Calculated properties

HSE06 run on Ho2TeS2 (space group Immm) (remark: 4f levels left out) finished: theoretical smallest valence-to-conduction band separation at the same k-point = 2.91 eV, theoretical SOC-corrected band gap = 2.41 eV
r2SCAN run on Hf2TcFe3 (space group P63/mmc) finished: mean E_vac for a set of vacancies = 3.09 eV
r2SCAN+rVV10 run on Cs2RbAs2Cl9 (space group P-3m1) finished: calculated density = 3.36 g/cm³, energy above the convex hull of competing phases = 3 meV per atom, cohesive energy per atom = 3.04 eV atom⁻¹
HSE06 run on ordered AlTe0.5Se0.5 (space group P-6m2) finished: theoretical band-gap energy = 1.56 eV
r2SCAN+U with independent particles and HSE06's gap run on betaII-Li2CoSiO4, gap: HSE06, wavelength: 589, thickness: 500 finished: α(589 nm) = 0.00 per μm, maximum theoretical power conversion efficiency (PCE) of a solar absorber layer 500 nm thick = 0.0 %, electronic contribution to the relative permittivity at the independent-particle level = 2.83, reciprocal dispersive power = 51.7
the study of a defect (r2SCAN+rVV10, along one configuration coordinate) run on Ge4SiSe6 (space group Cc), Ga on the Ge site (Ga(Ge)) finished: defect Huang-Rhys factor S = 49.5, acceptor-related photoluminescence bandwidth (room temperature) = 0.44 eV
r2SCAN run on kagome FeSn (space group P6/mmm), (0001) surface finished: surface energy σ = 1.02 J/m^2
the study of a defect in HSE06 (with r2SCAN+rVV10's lattice and size correction) run on WSe2 (space group P63/mmc), Os on the W site (Os(W)) finished: depth of the defect donor level from the conduction band edge (HSE06 hybrid functional) = 0.97 eV, HSE06 ionization energy of the deepest defect level, measured from the nearer band edge = 0.55 eV
r2SCAN run on MgIn2N2(10-14) slab (space group R-3m) finished: surface energy σ = 0.90 J/m^2
r2SCAN run on PrPdSn(10-10) slab (space group P-62m) finished: work function Φ = 2.89 eV
r2SCAN run on Nd2Fe4Ir13(10-11) slab (space group R3m) finished: surface energy σ = 2.10 J/m^2
r2SCAN run on calcite-type TiBO3 finished: calculated density = 3.77 g/cm³, energy above the convex hull of competing phases = 26 meV per atom, cohesive energy per atom = 6.74 eV atom⁻¹
HSE06 run on AgGe12Si16As3 (space group P1) finished: theoretical smallest valence-to-conduction band separation at the same k-point = 0.64 eV, theoretical SOC-corrected band gap = 0.41 eV
PBEsol run on Ho5Tl4 (space group P63/mcm) finished: G-modulus = 32 GPa, tensile modulus = 82 GPa
DD-r2SCANH with spin-orbit coupling run on Pb2WO5 (space group C2/m) finished: theoretical band-gap energy = 4.58 eV; vs measured: band gap = 3.9 eV (powder, UV/Vis reflectance absorption edge)
r2SCANh run on LuBi15Zr8O40 (space group P1) finished: theoretical SOC-corrected band gap = 2.83 eV, calculated density = 9.15 g/cm³, energy above the convex hull of competing phases = 60 meV per atom
r2SCAN+rVV10 run on HgTl2Te(0001) slab (space group R-3m) finished: surface energy σ = 0.32 J/m^2
r2SCAN+rVV10 run on Bi3SbTe2 (space group C2/c), neutral Te vacancy (V(Te)) finished: M_tot(with vacancy) − M_tot(pristine) = 0.00 Bohr magnetons
r2SCAN run on W3Ge4(114) slab (space group I4/mmm) finished: work function Φ = 4.91 eV
HSE06 run on Ba2La2O5 (space group Pnma) finished: theoretical band-gap energy = 3.92 eV
HSE06 with spin-orbit coupling where it matters, at 300 K run on Hg2CdZnS4 (space group I-42m) finished: HSE06 density-of-states hole mass m_dh = 1.36 mₑ
r2SCAN run on Zr3RuO (space group Cmcm), Se interstitial defect (Se(i)) finished: change in total cell magnetisation on addition of one selenium atom = 0.00 Bohr magnetons
r2SCAN run on ThTaN3(111) slab (space group Pnma) finished: ionization potential (IP) = 4.37 eV
r2SCAN run on Y5Ru2 (space group C2/c), (111) surface finished: surface energy σ = 1.07 J/m^2